Calculated properties

Compound & Symmetry & Case & Theory & Remark & Result & expt. \\
\hline
Si$_{2}$Ge$_{5}$C & P$\bar{4}$2m & - & DFT (PBE) & - & longitudinal acoustic velocity (polycrystalline average) 5.870 km/s; S-wave velocity of the polycrystalline material 3.499 km/s; Debye characteristic temperature from elastic data 426.4 K & - \\
InAl$_{2}$P$_{2}$As & P3m1 & Se substitutional on P (next to 3 Al and 1 In), with 12.5% selenium & mBJ & - & calculated HOMO-LUMO gap 0.000 eV & - \\
Sb$_{3}$AsSe$_{3}$ & R3m & Sn substitutional on As, substitution level 1/4 & SCAN & doubtful: it includes the strain energy of another functional's geometry & substitution energy E$_{sub}$ 0.32 eV & - \\
NbSi$_{2}$C$_{3}$ & P3m1 & P substitutional on C (next to 1 Nb and 3 Si), substitution level 1/12 & DFT (PBEsol) & - & substitution energy E$_{sub}$ -0.19 eV & - \\
NbSnS$_{4}$ & C2/m & atomically thin sheet, 2-layer & PBE+D3(BJ) & - & electron work function 5.69 eV & - \\
TiPBr & Pmmn & - & optB88-vdW & doubtful: it includes the strain energy of another functional's geometry & formation enthalpy -1.11 eV atom⁻¹ & - \\
TlAs & F$\bar{4}$3m & (110) surface, slab thickness = 6.7 Å & DFT (PBE) & - & ionization potential 4.68 eV & - \\
HfZrZn & I4mm & (110) surface, slab thickness = 9.1 Å & DFT (PBE) & - & electron work function 4.17 eV & - \\
ScS & - & (001) film, about 8 Å thick, with Sn for the outermost Sc & DFT-LDA & - & electron work function 3.62 eV & - \\
beta-Ge3N4 & P63/m & - & DFT (PBE) & - & calculated largest E$_{g}$ near the Fermi energy 2.178 eV; calculated HOMO-LUMO gap 2.178 eV & - \\
NbW$_{3}$Se$_{8}$ & Pmm2 & Mo substitutional on W (site 3 of 3), substitution level 1/6 & PBE+D3(BJ) & - & unit-cell parameter a 3.315 Å; b lattice parameter 12.62 Å; c lattice constant 5.743 Å; ⟨d⟩ from the doped site to its 6 NNs 2.537 Å; ΔV$_{atom}$/V$_{atom}$ -0.085 % & - \\
TaNO & C2/m & (001) surface, slab thickness = 6.4 Å & rev-vdW-DF2 & - & EA 4.29 eV & - \\
WMoSe$_{4}$ & Pmma & atomically thin sheet, 2-layer & PBE+D3(BJ) & - & calculated E$_{g}$^dir 1.306 eV & bulk WMoSe4 (alloy, P63/mmc): smallest direct gap 1.56 eV (optical absorption at room temperature) \\
LuVS$_{6}$ & Pm & atomically thin sheet, 2-layer & vdW-DF-C09 & - & energy of cleavage 0.52 J/m2 & - \\
Ta2NbSi6 & C222 & (001) surface, 6.6 Å film & DFT (PBEsol) & - & E$_{surf}$ 2.62 J/m2 & - \\
Zr$_{4}$VC$_{5}$ & R$\bar{3}$m & B substitutional on C (site 2 of 3), with 20% boron & DFT (PBEsol) & - & electronic density of states near the Fermi level (within about 0.4 eV) 0.343 states/eV per atom & - \\